Calculated properties

When the (11-20) surface of wurtzite SiGe (P63mc) (9.8 Å film, hydrogen-capped) is calculated with HSE06@PBE, the calculated minimum direct energy gap is 2.459 eV.

When Hf2ZrSe6 (C2/m) is calculated with DFT-LDA (remark: doubtful: the gap is so narrow that the bands may be crossed or inverted), the calculated minimum direct energy gap is 0.416 eV.

We ran PBEsol+D3(BJ) on a nanosheet of BiSbS3 (P21/m) (2 layers thick) and found that its calculated minimum direct energy gap is 0.600 eV.

When a (10-10) slab of Mg4PBr5 (P-62m) (20.4 Å thick film) is calculated with r2SCAN+rVV10, the calculated minimum direct energy gap is 2.884 eV.

When hexagonal tungsten trioxide (P6/mmm) is calculated with GLLB-SC, the calculated minimum direct energy gap is 2.818 eV. Experimentally, WO3 (P21/c) has a smallest direct gap of 3.5 eV (direct optical gap, photoelectrochemical).

We ran GGA-PBEsol on a (110) slab of InP (indium phosphide) (16.9 Å thick film) and found that its calculated minimum direct energy gap is 0.834 eV. As measured, bulk InP (F-43m) has a band gap of 1.35 eV (300 K).

We ran DFT-LDA on the (110) surface of zinc-blende GaN (F-43m) (9.5 Å film) and found that its calculated minimum direct energy gap is 1.613 eV. In the lab, bulk GaN (zincblende, F-43m) shows a band gap of 3.23 eV (direct, modulated photoreflectance).

We ran r2SCAN+rVV10 on a nanosheet of PbBr2 (lead bromide) (P3m1) (1L nanosheet) and found that its calculated minimum direct energy gap is 3.605 eV. In experiments on bulk PbBr2 (Pnma), the optical gap is 3.93 eV (8 K, two-photon excitation spectroscopy).

We ran HSE on GeC (germanium carbide) (P63/mmc) and found that its calculated minimum direct energy gap is 1.123 eV.

We ran GGA-PBEsol on the (11-20) surface of ScInN2 (P3m1) (3.5 Å film) and found that its calculated minimum direct energy gap is 1.694 eV.

When a (010) slab of demicheleite-(I) (bismuth sulfoiodide) (Pnma) (6.2 Å thick film) is calculated with HSE06@PBE, the calculated minimum direct energy gap is 2.381 eV. Measurements on bulk BiSI (Pnma) find a smallest direct gap of 1.63 eV (room-temperature photoluminescence peak).

We ran GGA-PBEsol on a (11-20) slab of SbPbAsO6 (P312) (7.8 Å thick film) and found that its calculated minimum direct energy gap is 2.601 eV.

We ran PBE+D3(BJ) on the (010) surface of AgCuS (Cmcm) (10.3 Å film) and found that its calculated minimum direct energy gap is 1.062 eV. Measurements on bulk AgCuS (room-temperature orthorhombic (beta), Cmc21) find a band gap of 0.9 eV (optical diffuse reflectance).

We ran PBE+D3(BJ) on a nanosheet of BiSb3Se4Te2 (Pm) (2 layers thick) and found that its calculated minimum direct energy gap is 0.515 eV.

We ran r²SCAN on a slab model of the (11-20) surface of ScAlN2 (t_film ≈ 9 Å, surface ∥ parent {110}_cubic, outermost Al → B) and found that its calculated minimum direct energy gap is 1.461 eV.

When the (11-20) surface of InAlN2 (R3m) (8.3 Å film) is calculated with HSE06@PBE, the calculated minimum direct energy gap is 1.800 eV. Experimentally, Al0.5In0.5N (alloy, wurtzite, P63mc) has an optical gap of 2.56 eV (film, sputtered on sapphire, degenerate n-type 10^20-10^21 cm-3, Burstein-Moss shifted).

We ran PBE+rVV10L on a sheet of β-GaSe (P63/mmc) (4 layers) and found that its calculated minimum direct energy gap is 1.108 eV. Experiment gives bulk GaSe (P63/mmc) a smallest direct gap of 1.97 eV (powder, diffuse reflectance).

We ran HSE on the (100) surface of Na3LiAgCl3Br2 (Imm2) (7.9 Å film) and found that its calculated minimum direct energy gap is 4.126 eV.

We ran PBE+D3(BJ) on YCl3 (yttrium chloride) (C2/m) and found that its calculated minimum direct energy gap is 4.624 eV.

When AlN (aluminum nitride) is calculated with GLLB-SC, the calculated minimum direct energy gap is 6.448 eV. As measured, it has a band gap of 6.2 eV (2H, 300 K).

When a (11-20) slab of Zn2SSe (R3m) (4.0 Å thick film) is calculated with HSE, the calculated minimum direct energy gap is 3.671 eV.

When a (100) slab of Ga4AlPAs4 (Imm2) (4.0 Å thick film) is calculated with HSE06@PBE, the calculated minimum direct energy gap is 2.408 eV.

We ran PBE+D3(BJ) on a (100) slab of Mg2ZnO3 (C2/m) (19.2 Å thick film) and found that its calculated minimum direct energy gap is 2.527 eV.

When the (110) surface of tetragonal GeS2 (I-42d) (5.9 Å film) is calculated with PBEsol+D3(BJ), the calculated minimum direct energy gap is 1.966 eV.

We ran r2SCAN+D4 on a nanosheet of In2TeSe (R3m) (1L nanosheet) and found that its calculated minimum direct energy gap is 1.595 eV.

We ran BLYP+D3(BJ) on Zn5Se4Te (I-4m2) and found that its calculated minimum direct energy gap is 1.059 eV.

When a (010) slab of LaSeBr (Pnma) (6.8 Å thick film) is calculated with GGA-PBE, the calculated minimum direct energy gap is 1.755 eV.

When a (11-20) slab of wurtzite cadmium oxide (5.5 Å thick film) is calculated with HSE03, the calculated minimum direct energy gap is 1.869 eV. When bulk CdO (Fm-3m) is measured, the smallest direct gap is 2.2 eV.

We ran HSE06@PBE on CsRbCl2 (P-3m1) and found that its calculated minimum direct energy gap is 6.320 eV.

We ran HSE06@PBE on a nanosheet of Sn2S3Se (Cm) (3 layers thick) and found that its calculated minimum direct energy gap is 1.688 eV.

When a (100) slab of LaCuOTe (lanthanum copper oxytelluride) (P4/nmm) (6.2 Å thick film) is calculated with GGA-PBEsol, the calculated minimum direct energy gap is 0.848 eV. In the lab, bulk LaCuOTe (P4/nmm) shows a band gap of 2.31 eV (298 K, bulk sample).

We ran SCAN on a nanosheet of orthorhombic germanium selenide (4 layers thick) and found that its calculated minimum direct energy gap is 1.030 eV. As measured, GeSe (Pnma) has a smallest direct gap of 1.52 eV (nanostructure, 4 layers, diffuse reflectance).